According to HSEsol, NiFeCl4 [Cmmm, no. 65] has a net spin moment of 0.33 μB/atom.
At the DFT (PBEsol) level, W2TaCN2 [P-6m2, no. 187] shows a basal-plane ρλ of 11.89 10⁻¹⁶ Ω m², a ρλ along the c-axis of 12.54 10⁻¹⁶ Ω m², a νH of 0.235, a polycrystalline longitudinal elastic wave velocity vl of 6.818 km/s, an isotropic aggregate VS of 4.012 km/s and a Debye temperature from elastic constants of 607.8 K.
According to DFT (PBEsol), W6BaO18 [P6mm, no. 183] has a density of electronic states g(E) within roughly 0.4 eV on either side of the Fermi level of 0.163 states/eV per atom.
According to PBE0, Hf2TiGeO8 [Cm] has a computed band gap Eg of 5.41 eV.
According to DFT (LDA), CoFePt2Ni4 [Pmmm] (-0.8% biaxial strain in the (001) plane) has a density of electronic states g(E) within roughly 0.2 eV on either side of the Fermi level of 1.362 states/eV per atom, a spin polarisation near the Fermi level of -57.79 %, a largest atomic spin magnetic moment of 2.698 μ_B, a strain-induced change in total energy of 1.622 meV atom⁻¹ and a direction-averaged in-plane stress σip (positive for tension) of -2.546 GPa.
According to DFT (PBEsol), SnTaBa2O6 [P4/mmm, no. 123] (+4.5% biaxial strain in the (001) plane, other dimensions held) has an average nearest-neighbour interatomic distance of 2.228 Å.
At the DFT (PBE) level, B1 aluminium nitride (-2% biaxial strain in the (001) plane) shows a strain-induced change in total energy of 10.59 meV atom⁻¹ and a direction-averaged in-plane stress σip (positive for tension) of -10.39 GPa.
According to DFT (LDA), Heusler AlRu2Ta has a formation energy per atom of -0.73 eV atom⁻¹.
According to DFT (PBEsol), Al2NP [R3m, no. 160] (-3% biaxial strain in the (0001) plane) (remark: without LO-TO splitting) has a top zone-centre optical mode of 642 1/cm.
At the DFT (PBE) level, Y2Ba3S6 [I4/mmm, no. 139] (+2.25% shear strain between [100] and [001]) shows a strain-induced change in total energy of 0.505 meV atom⁻¹ and a shear stress σs of 0.237 GPa.
According to DFT (LDA), Cr2O3S3 [Cmm2, no. 35] has a net spin moment of 0.46 μB/atom.
According to PET-MAD-S 1.6 (machine-learned potential), Mg2SrN2 [P-3m1, no. 164] has a VRH shear modulus G of 74.47 GPa, a Hill-averaged Young's modulus of 177.2 GPa, a stiffness matrix element C11 of 191.2 GPa, a stiffness matrix element C12 of 44.08 GPa, a stiffness matrix element C13 of 50.33 GPa and a stiffness matrix element C33 of 185.6 GPa.
At the DFT (PBEsol) level, Zr2SrBaO6 [P4/mmm, no. 123] shows a total-energy difference E − E_Amm2 of 0.59 meV atom⁻¹.
At the rSCAN level, BaRbI3 [Pnma, no. 62] (on the lattice of RbPbI3) shows a computed direct gap Eg,dir of 3.631 eV.
At the MACE-MPA-0 (machine-learned potential) level, PbInO3 [Pm-3m] shows a formation energy per atom of -1.08 eV atom⁻¹.
According to PET-OMat-S (machine-learned potential), PdCo6 [P-3m1, no. 164] (-0.75% biaxial strain in the (0001) plane) has a strain-induced change in total energy of 1.565 meV atom⁻¹ and a direction-averaged in-plane stress σip (positive for tension) of -2.925 GPa.
According to PBE+rVV10L, Mn2AsCl [P-6m2, no. 187] has a reciprocal of the direction-averaged inverse hole effective mass of 0.835 m0 and a largest atomic spin magnetic moment of 3.911 μ_B.
Experimentally, CsI (Pm-3m) has a volume of 47.62 Å³/atom (diffraction). At the DFT (PBE) level, CsCl-type CsI [Pm-3m] shows a mean atomic volume of 50.9 Å³/atom.
Experiment gives Tc (P63/mmc) at ambient pressure a volume of 14.30 Å³/atom (diffraction). According to SCAN, hexagonal close-packed technetium (at 20 GPa) has a mean atomic volume of 13.4 Å³/atom.
At the SevenNet-0 (machine-learned potential) level, PdPtGe2 [Pmn2_1, no. 31] (+2% uniaxial strain along [100]) shows a mean atomic volume of 16.7 Å³/atom.
In experiments on unstrained Hg2GeSe4 (low-temperature tetragonal, I-4), the band gap is 1.17 eV. According to LAK, Hg2GeSe4 [I-4, no. 82] (+0.5% biaxial strain in the (100) plane) has a computed direct gap Eg,dir of 1.009 eV.
According to DFT (r2SCAN), ordered Zr0.5Ti0.5Se2 [P2_1/m, no. 11] (remark: doubtful: it includes the strain energy of another functional's geometry) has a formation energy per atom of -1.30 eV atom⁻¹.
Experimentally, Cr2Nb (Fd-3m) has a volume of 14.13 Å³/atom (diffraction). According to DFT (PBE), C15 Cr2Nb has a mean atomic volume of 14.0 Å³/atom.
When Fe (Fm-3m) is measured, the volume is 11.58 Å³/atom (diffraction). At the r2SCAN+rVV10 level, fcc elemental iron [Fm-3m, no. 225] (remark: not the ground state; doubtful) shows a mean atomic volume of 12.0 Å³/atom.